Calculated properties

Q: What does PET-OMat-S (machine-learned potential) give for zinc-blende CdS (+1% uniaxial strain along [001])?
A: The atomic volume is 26.2 A^3/atom.
Experiment gives unstrained CdS (F-43m) a volume of 24.81 Å³/atom (diffraction).

Q: What does PBE give for Ag6BiIn (Pmm2)?
A: The atomic volume is 20.0 A^3/atom.